First-principles data

* rock-salt NaCl in Fm-3m, on the lattice of AgCl: MACE-MPA-0 (machine-learned potential) (remark: without LO-TO splitting) highest-frequency Γ mode without LO–TO splitting 165 1/cm [lab value: NaCl (Fm-3m): highest zone-centre phonon 164 cm⁻¹ (film, far-infrared transmission)]
* ZrSi in Cmmm: GGA-PBEsol (remark: without LO-TO splitting) highest-frequency Γ mode without LO–TO splitting 331 1/cm
* scheelite-type KTcO4, at 9 GPa: MACE-MPA-0 (machine-learned potential) (remark: without LO-TO splitting) highest-frequency Γ mode without LO–TO splitting 930 1/cm
* GaAs: PET-MAD-S 1.6 (machine-learned potential) (remark: without LO-TO splitting) highest-frequency Γ mode without LO–TO splitting 260 1/cm [lab value: highest zone-centre phonon 269.1 cm⁻¹ (polycrystal, 295 K, micro-Raman)]